Calculated properties

hybrid DFT (HSE06) run on barium tungsten oxide Ba2WO5 (space group #62) finished: calculated lowest direct bandgap = 4.42 eV, calculated SOC-corrected band gap = 4.33 eV, density = 7.28 g/cm^3, E_compound − E_competing phases = -21 meV/atom; vs expt.: band gap = 3.9 eV (powder, UV-vis diffuse reflectance)
DFT (r2SCAN) run on La2BiTh2O3NTe (space group #25), temperature: 300 finished: phonon thermal conductivity along the c axis at 300 K from r2SCAN Boltzmann transport calculations = 1.98 W/mK
r²SCAN+rVV10 run on CdBi2 intermetallic (space group #14) finished: calculated band gap = 0.0 eV
DFT (r2SCAN) run on manganese gallium nitride MnGaN2 (space group #33) finished: atomic volume = 12 Å3/atom